Q: What does GGA-PBEsol give for VO2(R) (AFM stacking of FM (001) layers)?
A: The volume per atom is 9.6 Å3/atom.
As measured, VO2 (P42/mnm) has a volume of 9.77 Å³/atom (diffraction).

Q: What does PBE+D3(BJ) give for Hf3S4Se2 [P-3m1]?
A: The volume per atom is 22.4 Å3/atom.

Task: estimate the r²SCAN result for KLaZr2O6 [Pmm2].
Answer: volume per atom 14.2 Å3/atom

Q: What does r²SCAN give for VTa2NbC4 [Pmm2] (under uniaxial strain of -2.25% in the [100] direction)?
A: The volume per atom is 10.6 Å3/atom.

Q: What does PET-MAD-S 1.6 (machine-learned potential) give for ScInO3 [R3c] (+1.2% biaxial strain in the (0001) plane)?
A: The volume per atom is 12.4 Å3/atom.

Q: What does MACE-MPA-0 (machine-learned potential) give for WRu3O8 [R-3]?
A: The volume per atom is 10.3 Å3/atom.

Task: estimate the SevenNet-0 (machine-learned potential) result for B2 TiCu (starting from the CsCl-type structure).
Answer: volume per atom 14.6 Å3/atom
As measured, TiCu (P4/mmm) has a volume of 14.08 Å³/atom (diffraction).

Task: estimate the r²SCAN result for PbHfH6 [R-3m].
Answer: volume per atom 9.0 Å3/atom

Q: What does PET-OMAD-S (machine-learned potential) give for W2MoO9 [Cmmm]?
A: The volume per atom is 15.0 Å3/atom.

Task: estimate the GGA-PBEsol result for Sc3InN4 [Cmmm].
Answer: volume per atom 11.6 Å3/atom

Q: What does LDA give for scheelite-type NaO4I [I41/a] (at 3 GPa)?
A: The volume per atom is 12.0 Å3/atom.
Experiment gives NaO4I (I41/a) at ambient pressure a volume of 14.18 Å³/atom (diffraction).

Q: What does revPBE give for KAlSTe [Pmm2]?
A: The volume per atom is 33.6 Å3/atom.

Q: What does PET-OMat-S (machine-learned potential) give for Ti3O5 [C2/m] (+0.5% (100) biaxial strain)?
A: The volume per atom is 11.1 Å3/atom.
Experimentally, unstrained Ti3O5 (C2/m) has a volume of 10.93 Å³/atom (diffraction).

Q: What does GGA-PBE give for Er5Pr3Ni2Sn2 [F-43m]?
A: The volume per atom is 26.7 Å3/atom.

Task: estimate the PET-OMAD-S (machine-learned potential) result for InGa3 [P63/mmc].
Answer: volume per atom 19.9 Å3/atom

Q: What does PET-OMat-S (machine-learned potential) give for HgMnSSe [R3m]?
A: The volume per atom is 23.8 Å3/atom.